First-principles data

compound & space group & system & method & volume [Å³ per atom] & experiment \\
\hline
In2SeS & Pm & +2.4% biaxial strain in the (001) plane & CHGNet 0.3.0+D3(BJ) (machine-learned potential) & 27 & - \\
CaF2-type chromium dioxide & - & - & MACE-MPA-0 (machine-learned potential) & 10 & CrO2 (P42/mnm): volume = 9.50 Å³/atom (diffraction) \\
rhombohedral ordered Al$_{0.5}$In$_{1.5}$O$_3$ & R-3 & - & MACE-MPA-0 (machine-learned potential) & 12 & - \\
orthorhombic ordered In$_{0.75}$Ga$_{0.25}$P & Pmmm & - & PW91 & 22 & - \\
monoclinic Au$_7$Cu$_3$ & C2 & +3% biaxial strain in the (100) plane & DFT (PBE) & 17 & - \\
Ti & Fm-3m & - & PET-OMat-S (machine-learned potential) & 17 & Ti (P63/mmc): volume = 17.64 Å³/atom (diffraction) \\
BaSrCoNiO5 & Pmmm & - & PBE+U & 13 & - \\
tetragonal Pb$_2$HfSnO$_6$ & P4mm & - & DFT (PBEsol) & 14 & - \\
trigonal Cu$_2$RhPt & P3m1 & - & MACE-MPA-0 (machine-learned potential) & 14 & - \\
rhombohedral MoTaSi$_2$ & R-3m & - & PET-MAD-S 1.6 (machine-learned potential) & 16 & - \\
orthorhombic CuZn$_6$O$_7$ & Imm2 & - & DFT (PBE) & 12 & - \\
In2Cr4O9 & Pbam & - & PBE+U & 12 & - \\
rhombohedral Co$_6$VO$_8$ & R-3m & - & PBE+U & 10 & - \\
Sb2Se3 & Pnma & - & PET-MAD-S 1.6+D3(BJ) (machine-learned potential) & 28 & volume = 27.09 Å³/atom (diffraction) \\
Pd3CuIn2 & P-6m2 & at 12 GPa & DFT (PBEsol) & 15 & - \\
trigonal magnesium arsenide & - & - & DFT (PBEsol) & 21 & Mg3As2 (Pn-3m): volume = 22.70 Å³/atom (diffraction) \\
Cs3Rb3O2Br2 & Fmmm & -1.5% biaxial strain in the (001) plane & SevenNet-l3i5 (machine-learned potential) & 37 & - \\
MgGdNi4 & F-43m & - & DFT (PBEsol) & 14 & - \\
orthorhombic NbW & Cmm2 & - & DFT (PBE) & 17 & - \\
monoclinic In$_6$AlN$_3$Sb$_4$ & Cm & at 0.5 GPa & DFT (PBEsol) & 24 & - \\
tetragonal Ti$_6$InAlC$_2$ & P4/mmm & - & DFT (r2SCAN) & 15 & - \\
tetragonal ordered Hf$_{0.5}$Ti$_{0.5}$O$_2$ & I-4m2 & - & PET-OMAD-S+D3(BJ) (machine-learned potential) & 12 & - \\
tetragonal ordered Hf$_{0.75}$Ti$_{0.25}$O$_2$ & I-42m & +1.2% uniaxial strain along [110] & DFT (r2SCAN) & 11 & - \\
trigonal B$_2$NP & P3m1 & at 6 GPa & GFN1-xTB (tight binding) & 9 & - \\